DFT results

1. trigonal Sc3In2GaN6 in P3m1: rev-vdW-DF2 calculated band gap 1.22 eV
2. trigonal CsTiO6Cl in P312: DFT (LDA) calculated band gap 1.11 eV
3. orthorhombic MgY2In in Immm: HSEsol calculated band gap 0.00 eV
4. tetragonal ordered In0.75Ga0.25P in P-4m2: hybrid DFT (HSE06) calculated band gap 1.53 eV [experiment: In0.75Ga0.25P (P63mc): band gap = 1.6 eV (nanostructure, 10 K, photoluminescence assigned to band-to-band emission)]
5. monoclinic MoSnS3Se in C2/m, with the lattice vectors of ZrSnS3Se: hybrid DFT (HSE06) calculated band gap 0.00 eV
6. rhombohedral Rh4Bi4Se3S in R3, uniaxial strain ∥ [11-20]: -0.8%: GW (G0W0 from PBEsol) calculated band gap 0.65 eV
7. Sn2S3 in C2/m: HSEsol calculated band gap 0.00 eV [experiment: Sn2S3 (Pnma): band gap = 1.15 eV (powder, optical measurement)]
8. triclinic AlPOSe3 in P1: hybrid DFT (HSE06) calculated band gap 2.98 eV
9. orthorhombic W5Ag in Cmmm, +2% isotropic strain within the (001) plane: HISS calculated band gap 0.00 eV
10. monoclinic CdMg3ZnS2Te3 in Cm: hybrid DFT (HSE06) calculated band gap 2.15 eV
11. rhombohedral Nb2Cr3Mo in R-3m: r2SCAN+SOC calculated band gap 0.00 eV
12. cubic MgZrCo4 in F-43m: r2SCAN+rVV10 calculated band gap 0.00 eV